Ga2TeSe (R3m), -1% biaxial strain in the (0001) plane
functional: HSE06@PBE
remark: doubtful: the step to a band edge, which was taken from another method's bands, may not hold here
theoretical bandgap: 0.91 eV
measured: GaTe0.5Se0.5 (alloy, monoclinic, C2/m): band gap = 1.8 eV (nanostructure, photoluminescence)

α-Ga₂O₃
functional: HSE06@PBE
theoretical bandgap: 4.40 eV
measured: band gap = 5.1 eV (α, corundum)